formula, space group, method, remark, result, expt.
"Pm-3m FeCo(110) on Fm-3m MgO(100), fit 2", -, r2SCAN+rVV10, this method failed a lab check: work of separation, interface separation energy 1.01 J/m^2, -
P63/mmc Ti2AlC(0001)/P43212 ZnP2(001) stack, -, r2SCAN+rVV10, this method failed a lab check: work of separation, interface separation energy 2.57 J/m^2, -
Sr3Si2As4, "C2/c, No. 15", r2SCAN+rVV10, -, average volume per atom 26.7 A^3/atom, volume 26.78 Å³/atom (diffraction)
P6/mmm LaZn5(0001)/P63/mmc Ru(0001) stack, -, r2SCAN+rVV10, -, interface separation energy 4.25 J/m^2; minimum distance across the interface d_min 2.62 angstrom; work function of LaZn5 minus that of Ru -0.404 eV, -
Fm-3m CaS(100)/Pm-3m PbTiO3(100) stack, -, r2SCAN+rVV10, -, interface separation energy 1.71 J/m^2; minimum distance across the interface d_min 2.44 angstrom; interface dipole Δ 0.314 eV, -
F-43m CdSe(100)/Pa-3 RuSe2(100) stack, -, r2SCAN+rVV10, -, interface separation energy 0.916 J/m^2; minimum distance across the interface d_min 2.66 angstrom; interface dipole Δ -0.875 eV, -
PdGe on In2AsP(110), -, r2SCAN with HSE06 band edges, this method failed a lab check: a barrier's change between two contacts on one III–V crystal; this method failed a lab check: a barrier's change between two nitrides or other such compounds on Si or Ge, n-SBH -0.0453 eV; p-SBH 0.796 eV, -
KCl(110) (rock salt type) covered by Bi(0001), -, r2SCAN+rVV10, this method failed a lab check: a work of adhesion's change between two substrates, work of interfacial separation per unit area 0.190 J/m^2; work of adhesion (capped at twice the metal surface energy) 0.195 J/m^2; contact angle 112 °, -